Computed values

KMg₂SbTe in Pnma was studied in HSE06+D3, where its computed Eg equals 1.94 eV.
Within r2SCAN+U, Tl₂NiGeO₄ in P1̄ is found to have a formation enthalpy of -1.35 eV atom⁻¹.
Within DFT-r2SCAN, Fe₆CoRhPt in P3̄m1 is found to have a V/N of 12.7 Å³ per atom.
Mg₂SiO₄ in Cmc2₁ was studied in DFT-r2SCAN, where its V/N equals 8.7 Å³ per atom. Experiment gives Mg2SiO4 (Pnma) a volume of 10.34 Å³/atom (diffraction).
Within DFT-r2SCAN, MnSi in P4/mmm is found to have a total magnetic moment per atom of 0.00 μ_B/atom. In the lab, MnSi (P213) shows a saturation moment per atom of 0.2 μB (below Curie temperature).
Within r2SCAN+U, Cu2PtRuO5 in P-1 is found to have a mass per unit volume of 8.21 g/cm^3 and an E_compound − E_competing phases of 44 meV atom⁻¹.
La3TiO6 in Cm was studied in the learned potential PET-MAD, at its own relaxed structure and not DFT's, where its MLIP-relaxed volume equals 15.09 Å³ per atom, its formation energy ΔEf with structures relaxed and evaluated by a machine-learned interatomic potential equals -3.507 eV atom⁻¹ and its MLIP energy above competing phases (MLIP-relaxed structures) equals 97 meV atom⁻¹.
Within r2SCAN+U, Cu₂GeSiO₆ in Pmma is found to have a formation enthalpy of -1.81 eV atom⁻¹.
Zr₃MoN₅ in C2/m was studied in DFT-r2SCAN, where its V/N equals 12.0 Å³ per atom.
Within DFT-r2SCAN, the (10-17) surface of Ti5Mn2Pd3 in R-3m (remark: perhaps lowered by a distortion) is found to have a surface energy per unit area of 1.70 J/m^2.
Within DFT-r2SCAN, the BaCO₃(201) surface in Pmmn is found to have a surface energy per unit area of 0.47 J/m^2.
Within DFT-r2SCAN, Ba4H7 in P63/mmc is found to have a formation enthalpy of -0.57 eV atom⁻¹.
CsRb2In6 in Imma was studied in DFT-r2SCAN, where its total magnetic moment per atom equals 0.00 μ_B/atom.
Within r2SCAN+U, SrCa₃Cr₄O₈ in Pmm2 is found to have a total magnetic moment per atom of 0.00 μ_B/atom.
Within DFT-r2SCAN, Mn2CoGe in Imm2 is found to have a mass per unit volume of 7.65 g/cm^3, a crystal binding energy relative to isolated atoms of 3.90 eV atom⁻¹ and an electronic density of states at the Fermi level N(EF) of 0.561 per eV per atom.
Within DFT-r2SCAN, BaLa5Ir3 in Pbca is found to have a V/N of 32.0 Å³ per atom.
MgPt₃O₄ in Cmmm was studied in DFT-r2SCAN, where its shear modulus of elasticity equals 42 GPa and its Young modulus equals 118 GPa.
Within r2SCAN+U, V₃Si₂O₇ in C2/m is found to have a V/N of 13.7 Å³ per atom.
BaPd5Bi3 in Cmcm was studied in r2SCAN+DMFT at 600 K with a fixed double counting, paramagnetic, where its computed paramagnetic-phase band gap from dynamical mean-field theory equals 0.0 eV, its mass renormalisation factor within DMFT equals 1.02, its γ_DMFT per f.u. equals 9.6 mJ/(mol K²), its maximum root-mean-square z component of the instantaneous local moment in DMFT equals 0.65 Bohr magnetons and its DMFT long-time local moment along one axis in the paramagnetic state, maximum over sites equals 0.02 Bohr magnetons.
Within r2SCAN+U, V₂SiO₄ in Fd3̄m is found to have a computed Eg of 2.41 eV.
MoTcBr₇ in P1̄ was studied in r2SCAN+rVV10, where its mass per unit volume equals 5.15 g/cm^3, its E_compound − E_competing phases equals 54 meV atom⁻¹ and its crystal binding energy relative to isolated atoms equals 3.16 eV atom⁻¹.
Within DFT-r2SCAN, MoMn2B4 in Immm is found to have a V/N of 8.5 Å³ per atom.
Ti₆Sn₂O in I4/mmm was studied in DFT-r2SCAN, where its total magnetic moment per atom equals 0.00 μ_B/atom.
MgZnAlNbO₆ in R3 was studied in DFT-PBEsol, where its V/N equals 10.1 Å³ per atom.